r2SCAN predicts that Sc<sub>2</sub>YN<sub>3</sub> (I4/mmm, no. 139) (+0.8% biaxial strain in the (001) plane) has an out-of-plane strain ε<sub>⊥</sub> for the (001) orientation of -0.395 %.

TPSS predicts that BiNbO4 (Cmmm) (remark: doubtful: it includes the strain energy of another functional's geometry) has a formation energy from the elements of -1.91 eV per atom.

PBEsol gives ZrAl<sub>2</sub>BaO<sub>6</sub> (R32, no. 155) (remark: doubtful: it includes the strain energy of another functional's geometry) a formation energy from the elements of -3.08 eV per atom.

PBE predicts that Mg2YPO6 (Cc) (on the lattice of Mg2YVO6) has a calculated electronic band gap of 2.83 eV.

r²SCAN+D3(BJ) gives ordered Hf<sub>0.5</sub>Zr<sub>0.25</sub>Ti<sub>0.25</sub>S<sub>0.5</sub>Se<sub>1.5</sub> (Cm, no. 8) (-0.75% biaxial strain in the (100) plane) a unit-cell parameter a of 25.25 Å, a lattice constant b of 3.649 Å, a cell parameter along the c axis of 6.316 Å, a theoretical density of 6.092 g/cm^3, an average nearest-neighbor distance ⟨d<sub>NN</sub>⟩ of 2.576 Å and a distance from hafnium to the closest atom in its first coordination shell of 2.527 Å.

PBEsol gives ZrHgNSb (P3m1, no. 156) (on the lattice of HgTiNSb) (remark: doubtful) an average DOS within approximately ±0.2 eV of the Fermi level of 0.216 states/eV per atom.

r2SCAN gives ZnGeN<sub>2</sub> (P3m1, no. 156) (remark: doubtful: it includes the strain energy of another functional's geometry) a formation energy from the elements of -0.11 eV per atom.

PBE predicts that Ni<sub>3</sub>Pt<sub>3</sub>FeMn (P-4m2, no. 115) (-3% biaxial strain in the (001) plane) has a calculated electronic band gap of 0.00 eV.

PBE+U gives ZrCo<sub>3</sub>K<sub>2</sub>F<sub>12</sub> (R-3m, no. 166) a unit-cell parameter a of 7.406 Å and a cell parameter along the c axis of 19.64 Å.

r2SCAN predicts that FeLiPO<sub>4</sub> (I-4, no. 82) (spins ferromagnetic) has a largest atomic spin magnetic moment of 3.583 μB. Measurements on FeLiPO4 (olivine, Pnma) find an ordered moment of 3.93 μB (single crystal, for Fe, 10 K, single-crystal neutron diffraction).

PBE gives In<sub>2</sub>Fe<sub>3</sub>Ba<sub>3</sub> (P6<sub>3</sub>/mmc, no. 194) a net magnetic moment μ of 0.76 μB per atom.

PET-OMat-S (machine-learned potential) predicts that WTa<sub>2</sub>CN<sub>2</sub> (Pm, no. 6) (+3.6% uniaxial strain along [001]) has an atomic volume of 11.7 Å³ per atom.

SevenNet-l3i5 (machine-learned potential) predicts that Ga<sub>2</sub>LuLaS<sub>6</sub> (P4/mmm, no. 123) has an atomic volume of 20.7 Å³ per atom.

LDA gives ZrSiTe (P4/nmm, no. 129) (on the lattice of ZrGeTe) an average DOS within approximately ±0.2 eV of the Fermi level of 0.281 states/eV per atom.

PBEsol gives Y2CuO4 (I4/mmm) (at 4 GPa) an atomic volume of 11.8 Å³ per atom.

PBEsol gives AlW<sub>3</sub> (Pm-3n, no. 223) (on the lattice of V3Al) an average DOS within approximately ±0.2 eV of the Fermi level of 0.342 states/eV per atom, a G<sub>VRH</sub> of 212.6 GPa, a VRH-averaged elastic modulus E of 548.5 GPa, an elastic stiffness coefficient c<sub>11</sub> of 823.8 GPa, an elastic stiffness coefficient c<sub>12</sub> of 240.8 GPa and an elastic stiffness coefficient c<sub>44</sub> of 171.8 GPa.

PBEsol predicts that In<sub>2</sub>Ba (P4/nmm, no. 129) (remark: without LO-TO splitting) has a highest phonon wavenumber at q = 0 (without LO–TO splitting) of 129 1/cm.

PBEsol gives TaYBa<sub>2</sub>O<sub>6</sub> (P4/mmm, no. 123) an electron effective mass m* of 0.62 m₀.

WC predicts that Nb<sub>4</sub>TlO<sub>5</sub>F (P4/mmm, no. 123) has an average DOS within approximately ±0.4 eV of the Fermi level of 0.245 states/eV per atom.

PBEsol predicts that NbCrS<sub>4</sub> (Cmmm, no. 65) (-2.25% biaxial strain in the (001) plane, other dimensions held) has a net magnetic moment μ of 0.38 μB per atom.

r²SCAN+SOC predicts that ordered Hf<sub>0.75</sub>Zr<sub>0.25</sub>O<sub>2</sub> (P-42m, no. 111) (-0.75% biaxial strain in the (001) plane) has a calculated lowest direct bandgap of 5.137 eV.

PBE predicts that MoCrN<sub>2</sub> (P-3m1, no. 164) (+2.4% biaxial strain in the (0001) plane) (remark: doubtful) has an out-of-plane strain ε<sub>⊥</sub> for the (0001) orientation of -1.248 %.

PET-OMat-S+D3(BJ) (machine-learned potential) predicts that Ti<sub>2</sub>BaO<sub>5</sub> (C2, no. 5) (-3.6% biaxial strain in the (100) plane, other dimensions held) has an energy relative to the unstrained structure of 33.46 meV per atom and an avg. in-plane stress (+ = tension) of -12.96 GPa.

rVV10 gives NbMoS<sub>4</sub> (P-6m2, no. 187) an average DOS within approximately ±0.2 eV of the Fermi level of 0.487 states/eV per atom, a G<sub>VRH</sub> of 28.30 GPa, a VRH-averaged elastic modulus E of 72.58 GPa, an elastic stiffness coefficient c<sub>11</sub> of 183.0 GPa, an elastic stiffness coefficient c<sub>12</sub> of 59.58 GPa and an elastic stiffness coefficient c<sub>13</sub> of 11.66 GPa.

PBE predicts that In2AlNAs2 (P3m1) has a theoretical density of 5.110 g/cm^3, an average nearest-neighbor distance ⟨d<sub>NN</sub>⟩ of 2.349 Å, a unit-cell parameter a of 3.985 Å, a cell parameter along the c axis of 9.934 Å and an average distance from the N site to its 4 nearest neighbors of 2.322 Å.

EAM (force field) gives TiW (Cmmm) (+1.6% biaxial strain in the (010) plane) (remark: without LO-TO splitting) a highest phonon wavenumber at q = 0 (without LO–TO splitting) of 265 1/cm.

PET-OMAD-S (machine-learned potential) predicts that ordered PbZr<sub>0.5</sub>Hf<sub>0.5</sub>O<sub>3</sub> (P4/mmm, no. 123) (at 9 GPa) has an atomic volume of 13.4 Å³ per atom.

PBEsol+D3(BJ) gives LiGaC (P63/mmc) (remark: doubtful: it includes the strain energy of another functional's geometry) a formation energy from the elements of 0.23 eV per atom.

PBEsol predicts that TiLi<sub>2</sub>O<sub>3</sub> (Immm, no. 71) has a longest O–neighbour distance in the first coordination sphere of 2.164 Å.

MACE-MPA-0 (machine-learned potential) gives Ga<sub>3</sub>Au (Amm2, no. 38) a G<sub>VRH</sub> of 7.46 GPa, a VRH-averaged elastic modulus E of 21.29 GPa, a Poisson's ratio (Voigt–Reuss–Hill average) of 0.428, a polycrystalline longitudinal elastic wave velocity v<sub>l</sub> of 2.567 km/s, a shear sound speed (polycrystalline) of 0.913 km/s and a Debye temperature Θ<sub>D</sub> from the average sound velocity of 116.1 K.

GW (G₀W₀@PBE) gives B<sub>2</sub>Al<sub>2</sub>N<sub>3</sub>P (Pm, no. 6) a calculated lowest direct bandgap of 2.732 eV.

PBE+D3(BJ)+SOC predicts that ordered In<sub>0.25</sub>Al<sub>0.25</sub>Ga<sub>0.5</sub>As<sub>0.5</sub>P<sub>0.5</sub> (Pm, no. 6) (remark: doubtful: it includes the strain energy of another functional's geometry) has a formation energy from the elements of -0.31 eV per atom.